Computed values

Calculations on Ta₂TiSi₂C₅ in P3m1, No. 156 with DFT-r2SCAN yield a density of states within about 0.2 eV of the Fermi level of 0.328 states/eV per atom. With DFT-PBEsol, we obtain for InSrAs in P3m1, No. 156 (remark: doubtful) a static dielectric constant of 19.9. With DFT-PBEsol, we obtain for hawleyite (CdS) a computed band gap of 1.01 eV. Measurements on it find a band gap of 2.42 eV (sphalerite, 298 K). With DFT-r2SCAN, we obtain for Bi₃AuPt in P2₁/m, No. 11 (on the lattice of NiAuBi3) (remark: without LO-TO splitting) a highest zone-center phonon of 149 cm-1. With DFT-r2SCAN, we obtain for In₅N₂P₂As in R3m, No. 160 (+2.4% biaxial strain in the (0001) plane) a volume of 22.6 Å³/atom. With DFT (LDA), we obtain for KLaBaF6 in P3 (remark: doubtful) a hole mass (harmonic mean over directions) of 2.051 m_e. With rev-vdW-DF2, we obtain for AlBN₂ in Cm, No. 8 (+1% biaxial strain in the (100) plane) an energy relative to the unstrained cell of 3.036 meV/atom and a mean in-plane stress, positive in tension of 5.449 GPa. With SevenNet-l3i5+D3(BJ) (machine-learned potential), we obtain for Cs3TeO4F in P-43m (remark: without LO-TO splitting) a highest zone-center phonon of 757 cm-1. Calculations on B19 TiPt in Pmma (+3% uniaxial strain along [001]) with DFT-PBEsol yield a volume of 15.3 Å³/atom. Experimentally, unstrained TiPt (Pm-3m) has a volume of 16.26 Å³/atom (diffraction). Calculations on Mo₂Ti in Fmmm, No. 69 with vdW-DF2 yield a lowest optical phonon at the zone centre (negative if imaginary) of 140.3 cm⁻¹. With SCAN, we obtain for Na₂FrAsS₄ in I4̄2m, No. 121 (+1.5% biaxial strain in the (100) plane) a volume of 29.3 Å³/atom. Calculations on IrBaAs₂ in R3̄m, No. 166 with DFT-PBEsol yield a volume of 22.0 Å³/atom. Calculations on SnGeSi in C2/m, No. 12 (-0.8% biaxial strain in the (100) plane) with GFN1-xTB (tight binding) yield a lowest optical phonon at the zone centre (negative if imaginary) of 47.52 cm⁻¹. Calculations on BaSrMgB2S6 in Cm with DFT-PBEsol yield a highest zone-centre vibration of the computed cell of 860.3 cm⁻¹. Calculations on Cu₃Fe in P4/mmm, No. 123 with LDA (VWN) yield a magnetic moment of 0.00 μB/atom. Calculations on Al₃RhCa₂ in R3̄m, No. 166 with DFT (LDA) yield a density of states within about 0.2 eV of the Fermi level of 0.495 states/eV per atom. With SevenNet-0 (machine-learned potential), we obtain for MoNbHf in Imma, No. 74 a lowest optical phonon at the zone centre (negative if imaginary) of 22.58 cm⁻¹. Calculations on TeSe₂ in C2, No. 5 with r2SCAN+D3(BJ) yield a lattice constant a of 7.647 Å, a lattice constant b of 4.272 Å, a lattice constant c of 5.329 Å, a density of 5.448 g/cm³, a mean distance to the nearest neighbour of 2.481 Å and a mean distance from Te to its 2 nearest neighbours of 2.601 Å. With DFT-PBEsol, we obtain for ordered AgZnAl₀.₅In₀.₅Se₃ in P1, No. 1 a volume of 24.5 Å³/atom. With rigid-ion Morse (force field), we obtain for ZnSr₂O₃ in Pnma, No. 62 (+1% biaxial strain in the (100) plane) a volume of 14.9 Å³/atom. Calculations on PbThNa₂SeS₃ in Pm, No. 6 with r2SCANh+SOC yield a computed band gap of 2.50 eV. With DFT-r2SCAN, we obtain for W₂SeO₅ in I4/mmm, No. 139 a density of 6.989 g/cm³, a mean distance to the nearest neighbour of 1.976 Å, a lattice constant a of 5.328 Å, a lattice constant c of 8.816 Å, a mean distance from O to its 2 nearest neighbours of 1.911 Å and a mean distance from Se to its 2 nearest neighbours of 2.450 Å. With AM05, we obtain for CdZnS2 in P-4m2 (+1.6% uniaxial strain along [001], other dimensions held) a computed band gap of 1.33 eV. With DFT-r2SCAN, we obtain for AgCs₂Cl₇ in I4/mmm, No. 139 (+2.4% uniaxial strain along [001], other dimensions held) an energy relative to the unstrained cell of 1.875 meV/atom and a uniaxial stress, positive in tension of 0.762 GPa. With r2SCAN+rVV10, we obtain for TaSnTiS₆ in P3m1, No. 156 a lowest optical phonon at the zone centre (negative if imaginary) of 22.69 cm⁻¹. With AM05, we obtain for L12 Pd3Sn in Pm-3m (+2.4% biaxial strain in the (001) plane) a lowest optical phonon at the zone centre (negative if imaginary) of 95.24 cm⁻¹. Calculations on K2Mg2AsP in P21/m (2 + 2 superlattice) with PET-OMAD-S (machine-learned potential) yield a volume of 25.4 Å³/atom. With DFT-PBEsol, we obtain for ordered Zn₀.₅Cd₀.₅At₂ in P222₁, No. 17 a volume of 41.1 Å³/atom. With HSE06+D3, we obtain for GeF₄ in I4̄3m, No. 217 (at 2 GPa) a computed band gap of 7.92 eV. Calculations on Al₃WTa₂ in R3̄m, No. 166 with rev-vdW-DF2 yield a formation energy of -0.14 eV/atom. With DFT (LDA), we obtain for Al₂Au₄TiSc in P4/mmm, No. 123 a formation energy of -0.67 eV/atom. With DFT-r2SCAN, we obtain for MgSiO₃ in C2/m, No. 12 (+2.4% biaxial strain in the (001) plane, other dimensions held) a mean distance to the nearest neighbour of 1.708 Å, a shortest distance from O to its first shell of neighbours of 1.598 Å and a longest distance from O to its first shell of neighbours of 1.717 Å.